Computed values

Q: What does PBEsol give for orthorhombic CoNi2Si6 (Immm) ((001) in-plane biaxial strain of -1%)?
A: The density of states within about 0.2 eV of the Fermi level is 0.141 states/eV per atom, the energy relative to the unstrained cell is 2.730 meV/atom and the mean in-plane stress, positive in tension is -3.492 GPa.

Task: estimate the PBE result for Ce2ZrO6 (Immm) (+0.5% biaxial strain in the (100) plane).
Answer: lattice constant a 3.780 Å, lattice constant b 5.377 Å, lattice constant c 11.36 Å, density 6.723 g/cm³, mean distance to the nearest neighbour 2.270 Å and shortest distance from Ce to its first shell of neighbours 2.343 Å

Q: What does LDA give for EuCuP (P63/mmc) (on the lattice of BaCuP)?
A: The magnetic moment is 2.3 μB/atom.

Q: What does PBEsol give for orthorhombic ReB4 (Immm)?
A: The computed band gap is 0.0 eV.

Q: What does rev-vdW-DF2 give for W2Mo2SeTe7 (Pm)?
A: The volume is 25 Å³/atom.

Q: What does PBEsol give for tetragonal BaPdAgIn2 (I4mm)?
A: The density is 7.753 g/cm³, the mean distance to the nearest neighbour is 2.883 Å, the lattice constant a is 4.580 Å and the mean distance from the Pd site to its 5 nearest neighbours is 2.728 Å.

Task: estimate the mBJ result for HgMnS2 (Cm).
Answer: largest spin moment on one atom 4.304 μB

Q: What does PET-OMat-S (machine-learned potential) give for orthorhombic TaNbMo2P4 (Imm2)?
A: The shear modulus (Hill average) is 127.6 GPa, the Young's modulus (Hill average) is 314.8 GPa, the Poisson's ratio (Hill average) is 0.233, the longitudinal speed of sound in a polycrystal is 6.758 km/s, the transverse speed of sound in a polycrystal is 3.986 km/s and the elastic Debye temperature is 530.4 K.

Q: What does GW (G₀W₀@PBE) give for cubic BSb?
A: The computed band gap is 1.1 eV.

Q: What does PET-OMat-S (machine-learned potential) give for orthorhombic Ba2TiSnO6 (Pmm2)?
A: The volume is 14 Å³/atom.

Q: What does PBE give for rhombohedral Ba2MgB6O12 (R-3)?
A: The volume is 12 Å³/atom.
As measured, Ba2MgB6O12 (R-3) has a volume of 11.57 Å³/atom (293 K, diffraction).

Task: estimate the LDA result for orthorhombic NaLaZr2O6 (Amm2).
Answer: computed smallest direct gap 3.567 eV

Q: What does PBE give for monoclinic Hf6ZrN7 (C2/m) (ε_biax = +2.4% in the (001) plane, all other strains zero)?
A: The density of states within about 0.4 eV of the Fermi level is 0.338 states/eV per atom, the energy relative to the unstrained cell is 24.93 meV/atom and the mean in-plane stress, positive in tension is 13.50 GPa.

Task: estimate the LDA (VWN) result for tetragonal CuMnSb (I-4m2).
Answer: density of states within about 0.4 eV of the Fermi level 0.437 states/eV per atom and largest spin moment on one atom 3.859 μB
When CuMnSb (cubic half-Heusler, F-43m) is measured, the ordered moment is 3.9 μB (for Mn).

Q: What does rigid-ion Morse (force field) give for alpha-Cr2O3 (ε_biax = -3% in the (0001) plane, all other strains zero)?
A: The energy relative to the unstrained cell is 33.12 meV/atom and the mean in-plane stress, positive in tension is -19.20 GPa.

Q: What does PBE give for orthorhombic GeSi2O6 (C222)?
A: The electron effective mass is 0.55 m_e.

Task: estimate the PBEsol result for pyrophanite (MnTiO3) (R-3).
Answer: hole mass (harmonic mean over directions) 2.221 m_e and largest spin moment on one atom 4.139 μB
Experiment gives it an ordered moment of 4.55 μB (powder, for Mn, 4.2 K, neutron diffraction).

Q: What does PW91 give for orthorhombic GeHf2O6 (C222) ((100) in-plane biaxial strain of -2%) (remark: doubtful)?
A: The hole mass (harmonic mean over directions) is 2.774 m_e.

Q: What does AM05 give for hexagonal MnFeAs (P-62m)?
A: The computed band gap is 0.0 eV.

Task: estimate the PBE result for orthorhombic Ti2NbVO8 (Pmmm).
Answer: magnetic moment 0.1 μB/atom

Task: estimate the PBEsol result for monoclinic Na2RuO3 (C2/m).
Answer: density of states within about 0.4 eV of the Fermi level 0.434 states/eV per atom, spin polarisation near the Fermi level -43.11 % and largest spin moment on one atom 1.388 μB

Task: estimate the GFN1-xTB (tight binding) result for monoclinic AlInGa6P2As6 (Cm) (shear strain of +1.5% between the [100] and [010] directions).
Answer: energy relative to the unstrained cell 0.459 meV/atom and shear stress 0.445 GPa

Task: estimate the PBEsol result for tetragonal CdZnTe2 (I-42d).
Answer: volume 31 Å³/atom

Task: estimate the PBEsol result for sulvanite-type Cu3TaS4.
Answer: volume 20 Å³/atom

Q: What does PBE+D3(BJ) give for trigonal Hf2Se3Te (P-3m1) (remark: doubtful)?
A: The density of states within about 0.4 eV of the Fermi level is 0.183 states/eV per atom.

Task: estimate the MACE-MPA-0 (machine-learned potential) result for SrZrCO (P3m1).
Answer: elastic constant C44 16.64 GPa, Poisson's ratio (Hill average) 0.385, longitudinal speed of sound in a polycrystal 5.256 km/s, transverse speed of sound in a polycrystal 2.275 km/s and elastic Debye temperature 286.8 K

Task: estimate the PBE result for orthorhombic PtSi.
Answer: volume 15 Å³/atom
When it is measured, the volume is 14.79 Å³/atom (diffraction).

Q: What does PET-OMat-S+D3(BJ) (machine-learned potential) give for MgZn3O4 (Pc)?
A: The volume is 12 Å³/atom.

Task: estimate the PBE result for rhombohedral ScInAl2O6 (R3) ((0001) in-plane biaxial strain of -3%).
Answer: computed band gap 3.8 eV

Task: estimate the PBE+U result for Li5Ag3CrO6 (P63cm).
Answer: largest spin moment on one atom 1.990 μB

Task: estimate the SevenNet-0 (machine-learned potential) result for Hg2STe (R3m) (+0.75% uniaxial strain along [11-20]).
Answer: volume 32 Å³/atom

Q: What does PBE give for monoclinic MnFeGe2 (P21) (under uniaxial strain of -1.6% in the [100] direction)?
A: The density of states within about 0.2 eV of the Fermi level is 0.701 states/eV per atom, the spin polarisation near the Fermi level is -64.88 %, the largest spin moment on one atom is 1.958 μB, the energy relative to the unstrained cell is 2.275 meV/atom and the uniaxial stress, positive in tension is -3.588 GPa.